NbP in I4₁md by PBEsol => atomic volume 15.7 Å³ per atom
CsRb3Se6 in Cm, -4.5% biaxial strain in the (001) plane by PBEsol => lattice constant a 10.53 Å, b-axis lattice constant 7.350 Å, unit-cell parameter c 8.224 Å, crystallographic density Dx 4.502 g/cc, average nearest-neighbor distance ⟨dNN⟩ 2.786 Å, minimum first-shell distance around Rb 3.282 Å
Cd₇SSe₃Te₃ in Cm by r2SCAN => formation energy from the elements -0.52 eV atom⁻¹
4H-Si, +3% biaxial strain in the (11-20) plane by PBEsol (remark: doubtful: the gap is so narrow that the bands may be inverted) => mh* (harmonic average over directions) 0.260 mₑ; vs measured: unstrained Si (phase not stated): hole mass 0.16 m_e (lowest hole mass)
SrZrO₃ in P6₃/mmc by AM05 => mh* (harmonic average over directions) 1.624 mₑ
cubic SrFeO₃, spins alternating (110) planes by PBEsol => mean density of states in a window of roughly ±0.4 eV centred on EF 0.306 states/eV per atom, largest atomic spin magnetic moment 2.884 μB, ΔE relative to the FM-initialized calculation 182.8 meV per Fe atom; vs measured: SrFeO3 (perovskite, Pm-3m): ordered moment 2.7 μB (for Fe, 77 K, helical spin structure)
CuInSe₂ in C2/m by PBE => crystallographic density Dx 6.660 g/cc, average nearest-neighbor distance ⟨dNN⟩ 2.642 Å, lattice constant a 6.902 Å, b-axis lattice constant 3.847 Å, unit-cell parameter c 6.780 Å, angle between the a and c axes of the conventional cell 111.3 degrees; vs measured: CuInSe2 (chalcopyrite, I-42d): density 5.65 g/cm³
Ge₄Si in Imma, -1.5% biaxial strain in the (001) plane by PBEsol (remark: doubtful: the gap is so narrow that the bands may be inverted) => average electron effective mass 0.11 mₑ
InNbO2Te2 in P21, -2% uniaxial strain along [001] by PBEsol => atomic volume 20.3 Å³ per atom
Cd4S3Te in P3m1, -2.4% biaxial strain in the (0001) plane by r2SCAN => atomic volume 27.0 Å³ per atom
KBiO₂ in R3̄m by MACE-MPA-0 (machine-learned potential) => bulk modulus B0 67 GPa
AgZn₃ in P6̄m2, +2.4% biaxial strain in the (0001) plane by optB88-vdW (remark: doubtful) => mean density of states in a window of roughly ±0.2 eV centred on EF 0.248 states/eV per atom, Fermi-surface average of vF 11.03 10⁵ m/s, elastic strain energy 6.299 meV atom⁻¹
stannite Cu₂ZnSnSe₄, +0.8% biaxial strain in the (001) plane by PBEsol => elastic strain energy 0.537 meV atom⁻¹, ⟨σ∥⟩ (tension positive) 0.528 GPa
EuZnAlP₂ in P2₁/m, +2.25% uniaxial strain along [010] by PBE => largest atomic spin magnetic moment 6.543 μB, longitudinal stress in uniaxial tension (+) or compression (−) 1.730 GPa
zinc-blende AlAs in F-43m by r2SCAN => atomic volume 22.9 Å³ per atom; vs measured: volume 22.67 Å³/atom (diffraction)
Sc₂GeHfO₇ in Cm by HSEsol => calculated energy gap 6.15 eV
RbLiTaNbO₆ in R3m by PBEsol => calculated minimum direct energy gap 2.392 eV
ZnTiO₃ in Imma by LDA => formation energy from the elements -2.63 eV atom⁻¹; vs measured: ZnTiO3 (R-3): formation enthalpy -309.1 kcal/mol (298 K)
Na₂TaNbO₆ in R3̄, -1% uniaxial strain along [0001] by r2SCAN+rVV10 (remark: doubtful) => mh* (harmonic average over directions) 3.344 mₑ
Li₁₆TaNbP₈O in R3 by HSE06@PBE => calculated minimum direct energy gap 2.604 eV
Ga₂SeS, ultrathin sheet by PBEsol => calculated energy gap 2.21 eV
Zn₅S₃SeTe in Imm2, -1% biaxial strain in the (001) plane by LAK => atomic volume 22.6 Å³ per atom
HfRhSi in P6̄2m, on the lattice of HfRhGe by PBE => mean density of states in a window of roughly ±0.2 eV centred on EF 0.646 states/eV per atom
GeSb₂Se₂Te₂, ultrathin sheet by TPSS (remark: doubtful) => valence band maximum below the vacuum level 5.72 eV